Benchmark for vistepite (Mn4SnH2Si4B2O18)

Volume. Calculations give 11 Å³/atom with r2SCAN+U. Measurements give 10.94 Å³/atom (diffraction).